Calculated properties

crystal, space group, case, functional, remark, computed band gap [eV], experiment
BaPdPbSi₂, "I4mm, No. 107", -, r2SCAN, -, 0.00, -
Ge9Si5, R3m, -, HSEsol, -, 0.95, -
KGaH₄, "F4̄3m, No. 216", -, HISS, -, 6.32, -
LaSI, "R3̄m, No. 166", -, DD-RSH-CAM, -, 4.06, -
InGaSbAs, "P4/nmm, No. 129", -, r2SCAN+SOC, -, 0.00, -
MgCd2Be2Te5, I-4m2, +2.25% shear strain between [001] and [110], r2SCAN0, -, 3.38, -
HfSSe, "P3m1, No. 156", -, optB86b-vdW, doubtful: the gap is so narrow that the bands may be crossed or inverted, 0.04, -
NaYW₂O₈, "I4̄, No. 82", same cell size and shape as NaBiW₂O₈, HSE06, -, 5.46, -
Y2InCu3O6, C2/m, at 12 GPa, HSE06, -, 3.52, -
W3CuAl2, P2/m, -, HLE17, -, 0.00, -
B₄As₃P, "Cm, No. 8", -, HSE06, -, 1.76, -
RbMgAs3O6, R3, -, DD-r2SCANH, -, 6.66, -
K₂CdSnS₄, "C2, No. 5", -, TASK, -, 3.30, K2CdSnS4 (monoclinic): band gap = 2.2 eV
InGa₂AlAs₄, "R3m, No. 160", same cell size and shape as InGa₂AlP₄, HSE06, -, 1.58, -
GaBrI₂, "P1̄, No. 2", pressurized to 2 GPa, r2SCANh, -, 2.69, -
KGaC₂O₆, "R3̄, No. 148", same cell size and shape as KAlC₂O₆, HSE12s, -, 6.49, -
BaMg₂S₃, "Immm, No. 71", -, GW (G0W0@PBEsol), -, 3.18, -
CaNa₂SiSTe₃, "Cm, No. 8", same cell size and shape as CaAg₂SiSTe₃, HSE06, -, 2.52, -
In2AlPSb2, Cm, at 2 GPa, LDA, -, 0.44, -
Ir₇Zn, "Fm3̄m, No. 225", -, HSE06, -, 0.00, -
BiSI, "C2/m, No. 12", -, r2SCAN+D4, -, 1.88, BiSI (Pnma): band gap = 1.59 eV
GdCuO₂, "P6₃/mmc, No. 194", -2% isotropic strain within the (0001) plane, HSE06, -, 3.87, -
ordered Mg₀.₅Zn₀.₅O, "Cmmm, No. 65", +1% isotropic strain within the (001) plane, revPBE0, -, 4.54, "Mg0.5Zn0.5O (alloy, P63mc): band gap = 4.5 eV (film)"
Pb7S5Se2, R-3m, -, B3LYP+SOC, -, 0.88, -